Simulation summary

Task: estimate the DFT-LDA result for InGa5P6 (Cm) (remark: doubtful: it includes the strain energy of another functional's geometry).
Answer: ΔH_f -0.3 eV per atom

Task: estimate the DFT (PBE) result for ordered Mg0.5Zn0.5O (R3m, rhombohedral).
Answer: static dielectric constant ε_0 8

Task: estimate the PBE+D3(BJ) result for HfPt2Se6 (P-3m1, trigonal) ([1-100] axis strained by +1%, remaining dimensions unchanged).
Answer: average nearest-neighbor distance 2.571 angstrom, shortest Hf nearest-neighbour distance 2.677 angstrom and first-shell Hf bond distance (max.) 2.684 angstrom

Task: estimate the DFT (r2SCAN) result for ordered Hg0.75Zn0.25 (Fm-3m, cubic).
Answer: calculated band gap 0.0 eV

Q: What does DFT (PBE) give for RuRh (Pm-3m, cubic) (remark: doubtful)?
A: The magnetic moment is 0.2 μB per atom.

Q: What does DFT (PBE) give for PtPb (P63/mmc, hexagonal) ((10-10) plane strained biaxially by +0.5%)?
A: The V/N is 23 A^3/atom.
As measured, unstrained PtPb (P63/mmc) has a volume of 21.49 Å³/atom (diffraction).

Task: estimate the PBE+D3 result for SnSi3C2Ge2 (Amm2, orthorhombic) (P = 1.5 GPa).
Answer: calculated band gap 0.0 eV

Q: What does DFT (PBEsol) give for CdAs2O6 (P-31m) (-0.75% biaxial strain in the (0001) plane) (remark: without LO-TO splitting)?
A: The highest Γ-point phonon frequency is 729 1/cm.

Task: estimate the DFT (PBEsol) result for ordered OsGe0.25Si0.75 (R3, rhombohedral) ((11-20) plane strained biaxially by +3%).
Answer: V/N 14 A^3/atom

Task: estimate the DFT (PBE) result for copper dioxide (Cmcm, orthorhombic) (remark: doubtful: it includes the strain energy of another functional's geometry).
Answer: ΔH_f 0.0 eV per atom

Q: What does optB88-vdW give for t-elemental selenium ([0001] axis strained by +2%, remaining dimensions unchanged)?
A: The m_e* is 0.11 m₀.

Q: What does DFT (PBE) give for Ru3Co2Al5 (P2/m, monoclinic)?
A: The V/N is 13 A^3/atom.

Task: estimate the MACE-MPA-0 (machine-learned potential) result for GaAl2Sb3 (I-4m2, tetragonal).
Answer: V/N 30 A^3/atom

Task: estimate the DFT (PBE) result for HfNb (Cmmm, orthorhombic).
Answer: electronic density of states near the Fermi level (within about 0.2 eV) 1.656 states/eV per atom, Fermi velocity averaged over the Fermi surface 4.092 10⁵ m/s and ΔE relative to the CuPt-type structure -90.84 meV atom⁻¹

Task: estimate the DFT (PBE) result for Sr3CdF8 (Pm-3m, cubic).
Answer: V/N 16 A^3/atom

Task: estimate the DFT (PBEsol) result for LaBiAl2O6 (I-42m, tetragonal) (-0.5% uniaxial strain parallel to [001]).
Answer: calculated band gap 2.5 eV